Computed values

According to GW (G0W0 from PBE), ordered InGa$_{0.5}$Al$_{0.5}$O$_3$ (P$\bar{6}$m2, no. 187) (ε_[0001] = +1.6%, uniaxial) has a theoretical VBM–CBM gap of 3.0 eV.
At the rev-vdW-DF2 level, ordered PbS$_{0.375}$Se$_{0.375}$Te$_{0.25}$ (Pm, no. 6) shows a theoretical VBM–CBM gap of 0.4 eV.
According to r2SCAN+rVV10, RuNi$_3$Si$_2$ (P$\bar{3}$m1, no. 164) has a theoretical VBM–CBM gap of 0.0 eV.
At the PBE level, Au$_2$Ag (P6$_3$/mmc, no. 194) (lattice parameters set to Au$_2$In values) shows a theoretical VBM–CBM gap of 0.0 eV.
At the LDA level, a nanosheet of SbVSe$_4$ shows a theoretical VBM–CBM gap of 0.0 eV.
Experimentally, CdP2 (P43212) has a band gap of 2.02 eV (single crystal, 293 K). At the HSE03 level, CdP2 (Pna21) shows a theoretical VBM–CBM gap of 1.9 eV.
According to PBEsol, KLaHf2O6 (Fm-3m) (at 8 GPa) has a theoretical VBM–CBM gap of 3.0 eV.
According to LDA (VWN), ordered Sc$_{0.75}$Ga$_{0.25}$N (R$\bar{3}$m, no. 166) ((0001) plane strained biaxially by -3.6%, remaining dimensions unchanged) has a theoretical VBM–CBM gap of 0.2 eV.
According to PBE+D3, ordered Cd$_{0.75}$Zn$_{0.25}$S$_{0.25}$Se$_{0.75}$ (Cm, no. 8) has a theoretical VBM–CBM gap of 0.7 eV.
At the HSE06@PBE level, ordered Sn$_{0.5}$Si$_{0.5}$O$_2$ (C2, no. 5) (ε_[100] = +2%, uniaxial) shows a theoretical VBM–CBM gap of 4.7 eV.
At the r2SCAN level, ordered Hf$_{0.5}$Zr$_{0.25}$Ti$_{0.25}$O$_2$ (C222, no. 21) shows a theoretical VBM–CBM gap of 3.5 eV.
According to PBE, ReMn$_5$Pt$_2$ (P4/mmm, no. 123) ((001) plane strained biaxially by +3%, remaining dimensions unchanged) has a theoretical VBM–CBM gap of 0.0 eV.